{"formula": "Ba2N", "sg": "R-3m, No. 166", "case": "under an applied pressure of 2 GPa", "measured": "Ba2N (R-3m) at ambient pressure: volume = 35.03 Å³/atom (293 K, diffraction)", "xc": "r²SCAN", "volume [Å3/atom]": 33}
{"formula": "8H-SiC", "sg": "P63mc", "case": "started as P63mc (form 1)", "measured": "SiC (6H, P63mc): thermal conductivity = 273 W/(m K) (single crystal, along c, 300 K, semi-insulating); SiC (hexagonal (listed as wurtzite), P63mc): thermal conductivity = 4.9 W/(cm K)", "xc": "GGA-PBEsol", "remark": "doubtful: the k-mesh, or the interpolation on it, may be too coarse", "average lattice thermal conductivity at 300 K [W m⁻¹ K⁻¹]": 345.2, "c-axis lattice thermal conductivity at 300 K [W m⁻¹ K⁻¹]": 253.9, "isotropic average of the lattice thermal conductivity tensor at 300 K in the absence of isotopic disorder [W m⁻¹ K⁻¹]": 391.2}
{"formula": "ordered Mg0.75Zn0.25O", "sg": "Pm-3m, No. 221", "xc": "GGA-PBEsol", "Hill-averaged shear modulus GH [GPa]": 111.5, "E_Hill [GPa]": 273.9, "maximum zone-centre vibrational frequency of the computational cell [cm-1]": 516.7, "mixing enthalpy with respect to Fm-3m MgO and Fm-3m ZnO [meV atom⁻¹]": -6.070, "polycrystalline Poisson's ratio ν (Hill average)": 0.229, "polycrystalline longitudinal sound velocity [km/s]": 8.442}
{"formula": "ordered PbSe0.5S0.5", "sg": "P4/mmm, No. 123", "xc": "LDA", "remark": "doubtful: it includes the strain energy of another functional's geometry", "mixing enthalpy with respect to Fm-3m PbSe and Fm-3m PbS [meV atom⁻¹]": 13.49}
{"formula": "2H-SnS2", "sg": "P-3m1", "case": "+1.6% biaxial strain in the (0001) plane, other dimensions held", "measured": "SnS2 (P-3m1): band gap = 2.1 eV (n-type)", "xc": "GW (G0W0@PBE)", "calculated band gap Eg [eV]": 1.8}
{"formula": "rhombohedral Al4C3", "case": "+0.5% isotropic strain within the (0001) plane", "xc": "GGA-PBEsol", "out-of-plane strain ε⊥ for the (0001) orientation [%]": -0.147}
{"formula": "ordered W0.625Mo0.375", "sg": "R32, No. 155", "xc": "EAM (force field)", "volume [Å3/atom]": 17}
{"formula": "fcc Ir", "sg": "Fm-3m", "case": "+1.5% biaxial strain in the (001) plane", "xc": "PET-MAD-S 1.6 (machine-learned potential)", "strain energy [meV atom⁻¹]": 10.02, "half-trace of the in-plane stress tensor (compression negative) [GPa]": 7.441}
{"formula": "AlBAs2", "sg": "R3m, No. 160", "xc": "GGA-PBEsol", "bulk modulus B [GPa]": 91}
{"formula": "body-centered cubic W", "case": "+2% isotropic strain within the (111) plane", "measured": "unstrained W (Im-3m): volume = 15.85 Å³/atom (diffraction)", "xc": "GFN1-xTB (tight binding)", "volume [Å3/atom]": 18}
{"formula": "VTaB2", "sg": "P-6m2, No. 187", "case": "fixed VTaC2 cell", "xc": "GGA-PBEsol", "ρλ along the c-axis [10⁻¹⁶ Ω m²]": 21.06}
{"formula": "fergusonite LaNbO4", "sg": "C2/c", "measured": "volume = 13.85 Å³/atom (diffraction)", "xc": "GGA-PBE", "volume [Å3/atom]": 14}